DFT results

With DFT-r2SCAN, we obtain for Zr₂Ti₃Ge₄ in P2₁/c, no. 14 (biaxial ε∥ = +0.8%, (001) plane) an a-axis lattice constant of 7.005 Å, a unit-cell parameter b of 6.990 Å, a lattice parameter c of 6.761 Å, a density of 6.586 g/cm3, an average nearest-neighbor distance of 2.610 Å and a minimum first-shell distance around Ge of 2.554 Å.

Calculations on Sn5STe4 in R-3m (+2% biaxial strain in the (10-10) plane) with GAM yield a cell volume per atom of 36 Å^3/atom.

With DFT-r2SCAN, we obtain for K₂Se₅ in C2/m, no. 12 an electron effective mass m* of 0.46 m0.

Calculations on RbScSSe in R3m, no. 160 with DFT-r2SCAN yield an elastic Debye temperature θD of 310.3 K.

With MS-PBEl, we obtain for Ti2CrZn in P4/mmm a cell volume per atom of 15 Å^3/atom.

Calculations on ordered In₀.₅Ga₀.₅S₀.₅Se₀.₅ in R3m, no. 160 (biaxial ε∥ = +1.6%, (0001) plane) with CHGNet 0.3.0+D3(BJ) (machine-learned potential) yield a strain energy of 2.029 meV per atom and a mean biaxial stress (tension positive) of 0.884 GPa.

With DFT-HSE06, we obtain for Ni₂B in P6₃/mmc, no. 194 a cell volume per atom of 9 Å^3/atom. Experimentally, Ni2B (I4/mcm) has a volume of 8.82 Å³/atom (diffraction).

Calculations on NbMnAl in P6₃/mmc, no. 194 (ferromagnetic configuration) with DFT-PBEsol yield a calculated band gap of 0.0 eV.

With DFT-r2SCAN, we obtain for ordered NaZnAs₀.₅P₀.₅ in P4̄m2, no. 115 a density of 4.021 g/cm3, an average nearest-neighbor distance of 2.655 Å, an a-axis lattice constant of 4.354 Å, a lattice parameter c of 6.156 Å and a mean distance between the zinc site and the 10 closest atoms of 2.914 Å.

Calculations on rhombohedral LaFeO₃ (+1% [112̄0] uniaxial strain) with DFT-PBEsol (remark: doubtful) yield a cell volume per atom of 11 Å^3/atom. Experiment gives unstrained LaFeO3 (Pnma) a volume of 12.10 Å³/atom (50 K, diffraction).

With DFT-r2SCAN, we obtain for MgHgZn2TeSe3 in Cm (+1.5% biaxial strain in the (001) plane) a cell volume per atom of 27 Å^3/atom.

Calculations on CoGaAl in P4₂/mmc, no. 131 with DFT-r2SCAN yield an a-axis lattice constant of 4.079 Å, a lattice parameter c of 5.237 Å, a density of 5.934 g/cm3, an average nearest-neighbor distance of 2.423 Å, a minimum first-shell distance around Co of 2.423 Å and a longest Co bond length in the first coordination shell of 2.618 Å.

Calculations on Zr₂CoPtCu₂Sn₂ in P4̄m2, no. 115 with PBEsol+SOC yield a density of states within about 0.2 eV of the Fermi energy of 0.301 states/eV per atom.

With optPBE-vdW, we obtain for KZnInCl6 in P312 an elastic Debye temperature θD of 191.5 K.

Calculations on CsIrF₆ in R3̄m, no. 166 (uniaxial [0001] strain of +1.5%, laterally clamped) with PBEsol+SOC yield a net spin moment of 0.1 μB/atom.

With rVV10, we obtain for Kr in Im3̄m, no. 229 (at a pressure of 2 GPa) (remark: doubtful) a hole conductivity effective mass (directional harmonic mean) of 1.214 m0.

With DFT-PBEsol, we obtain for YbPt₃B₂ in P6/mmm, no. 191 (remark: doubtful: two programs disagree under PBEsol) a cell volume per atom of 14 Å^3/atom.

Calculations on Sn3GeO8 in Pmmm (+0.5% biaxial strain in the (010) plane) with DFT-r2SCAN yield a hole conductivity effective mass (directional harmonic mean) of 1.601 m0, a strain energy of 0.791 meV per atom and a mean biaxial stress (tension positive) of 2.654 GPa.

With DFT-PBEsol, we obtain for ordered AgBS₀.₅Se₁.₅ in C2, no. 5 (C2 ordering, 50% unlike pairs) a cell volume per atom of 18 Å^3/atom.

With r2SCAN+D3(BJ), we obtain for MgMn₂O₈ in P3̄m1, no. 164 (remark: doubtful) a hole conductivity effective mass (directional harmonic mean) of 2.638 m0.

With DFT-PBEsol, we obtain for rock-salt ZrN a density of states within about 0.2 eV of the Fermi energy of 0.327 states/eV per atom, a mean Fermi velocity ⟨vF⟩ of 10.31 10⁵ m/s, a Hill shear modulus of 159.6 GPa, a Young's modulus E in the Hill approximation of 400.0 GPa, an elastic stiffness coefficient c11 of 589.2 GPa and an elastic stiffness coefficient c12 of 110.4 GPa. Experiment gives it a shear modulus of 159 GPa (NaCl type), a Young's modulus of 510 GPa (fcc), a C11 of 471 GPa (rock salt) and a C12 of 88 GPa (rock salt).

With DFT-HSE06, we obtain for Ag2CdSnSe2Te2 in C2 a calculated band gap of 0.8 eV.

Calculations on Pb₃SnSeTe₂S in Pmm2, no. 25 (ε_biax = +1.6% in the (001) plane, all other strains zero) with DFT-HSE06 yield an average nearest-neighbor distance of 3.043 Å, a minimum first-shell distance around Se of 2.930 Å and a longest Se bond length in the first coordination shell of 3.231 Å.

Calculations on AuCuFe₂O₄ in P6̄m2, no. 187 (biaxial ε∥ = -1.2%, (0001) plane) with DFT-PBEsol (remark: doubtful: it relaxed to a cell whose proportions differ from the given one's by over 8%) yield a density of states within about 0.2 eV of the Fermi energy of 0.824 states/eV per atom, a degree of spin polarisation around EF of -86.70 %, a max. atomic spin moment ms of 1.039 μ_B, a strain energy of 2.418 meV per atom and a mean biaxial stress (tension positive) of -3.223 GPa.

With DFT-PBEsol, we obtain for RuAg₃Co₂ in P3m1, no. 156 (keeping the RuNi₃Co₂ lattice) a density of states within about 0.2 eV of the Fermi energy of 0.767 states/eV per atom, a degree of spin polarisation around EF of -12.76 % and a max. atomic spin moment ms of 1.309 μ_B.

Calculations on U4Ir4TlIn in P4/m (+2.25% biaxial strain in the (001) plane) with DFT-PBEsol yield an a-axis lattice constant of 7.824 Å, a lattice parameter c of 3.336 Å, a density of 16.59 g/cm3, an average nearest-neighbor distance of 2.832 Å, a minimum first-shell distance around In of 3.023 Å and a longest In bond length in the first coordination shell of 3.347 Å.

With DFT-PBEsol, we obtain for MgTiFe₄ in F4̄3m, no. 216 (remark: doubtful) an a-axis lattice constant of 6.673 Å, a density of 6.607 g/cm3, an average nearest-neighbor distance of 2.492 Å, a minimum first-shell distance around Mg of 2.766 Å and a longest Mg bond length in the first coordination shell of 2.889 Å.

With HSE06+D3(BJ), we obtain for Sn3S2Se2Te2 in P3m1 a density of states within about 0.2 eV of the Fermi energy of 0.130 states/eV per atom.

Calculations on CdAl₂O₄ in P2₁/m, no. 11 (biaxial ε∥ = +1%, (001) plane) with DFT-PBEsol yield an electron effective mass m* of 0.34 m0.

Calculations on CsCl-type RhIn with DFT-r2SCAN yield a cell volume per atom of 17 Å^3/atom. Experimentally, it has a volume of 16.32 Å³/atom (diffraction).

Calculations on fluorite-type SnO₂ in Fm3̄m, no. 225 with HSE12s yield a calculated band gap of 2.1 eV. Experimentally, SnO2 (P42/mnm) has a band gap of 3.5 eV (approximate).

Calculations on Co₂TaN₃ in C2/m, no. 12 with DFT-r2SCAN yield a mean distance between the cobalt site and the 6 closest atoms of 2.064 Å.